DFT results

- TiCu2Ga in F-43m: r2SCAN+SOC cell volume per atom 13.4 Å³/atom
- lead titanate in P21/m: r2SCAN cell volume per atom 15.3 Å³/atom; vs lab value: PbTiO3 (P4mm): volume 12.63 Å³/atom (diffraction)
- Al2SrC2 in P-3m1: r2SCAN cell volume per atom 14.1 Å³/atom
- Ag2Ba2S2Se in C2/m: PBEsol cell volume per atom 27.2 Å³/atom